First-principles data

1. AlGa3N4 (Pmm2): BEEF-vdW cell volume per atom 11.6 Å3/atom
2. Ga₂Al₂PAs₃ (Amm2, orthorhombic), constrained to the Ga₂Al₂PSb₃ lattice: DFT-r2SCAN calculated Eg (direct) 0.495 eV
3. ScInCO (R3̄m, rhombohedral): DFT-PBEsol VRH shear modulus G 71.53 GPa, Hill Young's modulus EH 184.9 GPa, C11 280.4 GPa, C12 81.16 GPa, C13 91.61 GPa, C33 247.4 GPa
4. Sr2In (I4/mmm): optB88-vdW (remark: without LO-TO splitting) top zone-centre optical mode 107 cm-1
5. FrAu2CuSe2 (C2/m), on the lattice of FrAu2CuS2: DFT-PBEsol wavenumber of the lowest-lying optical phonon at the Brillouin zone centre (negative if imaginary) 38.71 cm-1, direction-averaged optical dielectric constant 6.959, n_avg (long-wavelength limit, mean over directions) 2.638
6. ScIn₂Al (P4/mmm, tetragonal): vdW-DF2 wavenumber of the lowest-lying optical phonon at the Brillouin zone centre (negative if imaginary) 67.79 cm-1
7. Ba₄BiAsO₈ (Cmmm, orthorhombic): DFT-HSE06 cell volume per atom 16.6 Å3/atom
8. Al₂PAs (R3m, rhombohedral), +0.75% equibiaxial strain in (0001): DFT-PBEsol cell volume per atom 21.9 Å3/atom
9. LaZn₃In (I4mm, tetragonal): DFT (LDA) cell volume per atom 19.8 Å3/atom
10. SrLuPt₂Ga₂ (P3̄m1, trigonal): DFT-PBEsol cell volume per atom 20.9 Å3/atom
11. CaLaPd (I4mm, tetragonal): DFT-HSE06 near-Fermi-level density of states (DOS, window half-width ≈ 0.2 eV) 0.784 states/eV per atom, Fermi-surface average of vF 3.950 10⁵ m/s
12. TiCo₂Al₂ (I4/mmm, tetragonal): DFT-r2SCAN (remark: doubtful; without LO-TO splitting) top zone-centre optical mode 342 cm-1
13. Sb₂S₃ (P2₁/c, monoclinic), +1.6% equibiaxial strain in (010): HISS+SOC calculated band gap Eg 2.61 eV; vs experiment: unstrained Sb2S3 (orthorhombic): band gap 1.7 eV (0 K, approximate)
14. La₂Ru₄SiGe₃N₂ (Amm2, orthorhombic): DFT-PBEsol near-Fermi-level density of states (DOS, window half-width ≈ 0.4 eV) 0.519 states/eV per atom, max. Γ phonon freq. (computed cell) 887.6 cm-1
15. Zr₄PtCu (Cmmm, orthorhombic): MACE-MPA-0 (machine-learned potential) bulk modulus 144 GPa
16. Ta₃Si₄ (I4/mmm, tetragonal): DFT-HSE06 near-Fermi-level density of states (DOS, window half-width ≈ 0.2 eV) 0.319 states/eV per atom
17. MgBeGe2P4 (I-4): DFT-PBEsol (remark: without LO-TO splitting) top zone-centre optical mode 533 cm-1
18. Al₂AsSb (P3m1, trigonal), external pressure of 2 GPa: SCAN cell volume per atom 25.2 Å3/atom
19. Ta2Mo2CN3 (Pmm2): DFT-PBEsol bulk modulus 360 GPa
20. Mg₃Cd₂ZnS₆ (P3m1, trigonal): DFT-PBEsol wavenumber of the lowest-lying optical phonon at the Brillouin zone centre (negative if imaginary) 31.49 cm-1, direction-averaged optical dielectric constant 5.089, average κL at 300 K 7.835 W m⁻¹ K⁻¹, κL perpendicular to c at 300 K 9.828 W m⁻¹ K⁻¹, directionally averaged lattice thermal conductivity at 300 K without isotope scattering 8.082 W m⁻¹ K⁻¹, n_avg (long-wavelength limit, mean over directions) 2.256
21. AlAsSiSe (P3m1, trigonal), ε_[112̄0] = +2%, uniaxial: HSE06+D3 a-axis lattice constant 3.712 Å, c-axis lattice parameter 8.115 Å, crystallographic density Dx 3.542 g/cm³, ⟨dNN⟩ 2.404 Å, minimum first-shell coordination distance d_min of Al 2.419 Å, distance from Al to its farthest first-shell neighbor 2.432 Å
22. In₂BN₂P (Imm2, orthorhombic): DFT-HSE06 calculated Eg (direct) 0.786 eV
23. BaSr₃Co₂Pd₂N₂ (Fmmm, orthorhombic), -0.5% equibiaxial strain in (010): PET-MAD-S 1.6 (machine-learned potential) elastic strain energy 0.728 meV/atom, average of the two in-plane principal stresses (tension taken as positive) -1.132 GPa
24. TaPt (Pmma, orthorhombic), ε_[001] = +2%, uniaxial: MACE-MPA-0 (machine-learned potential) wavenumber of the lowest-lying optical phonon at the Brillouin zone centre (negative if imaginary) 32.39 cm-1
25. Mg₂ZnO₃ (Cc, monoclinic), +1.2% equibiaxial strain in (001): DD-r2SCANH calculated band gap Eg 5.66 eV
26. CaSrSTe (R3m, rhombohedral): DFT-r2SCAN crystallographic density Dx 3.992 g/cm³, ⟨dNN⟩ 3.031 Å, a-axis lattice constant 4.375 Å, c-axis lattice parameter 21.63 Å, ⟨dNN⟩ (Ca site, 6-fold coordination) 3.055 Å
27. MgSc2GeO6 (P-3m1), -0.8% biaxial strain in the (0001) plane: DFT-PBEsol cell volume per atom 11.8 Å3/atom
28. Mo (Fddd): OFR2 cell volume per atom 15.7 Å3/atom; vs experiment: Mo (Im-3m): volume 15.57 Å³/atom (diffraction)
29. MgY₃O (Pm3̄m, cubic): DFT-r2SCAN (remark: doubtful) near-Fermi-level density of states (DOS, window half-width ≈ 0.2 eV) 0.448 states/eV per atom
30. La₂Pt₂Mg (Immm, orthorhombic): DFT-HSE06 heat of formation -1.04 eV atom⁻¹
31. In2Al2SbAs3 (Cm): DFT-HSE06 cell volume per atom 27.0 Å3/atom
32. Ag₂Au₂SnPbO₄ (C2, monoclinic): DFT-r2SCAN heat of formation -0.63 eV atom⁻¹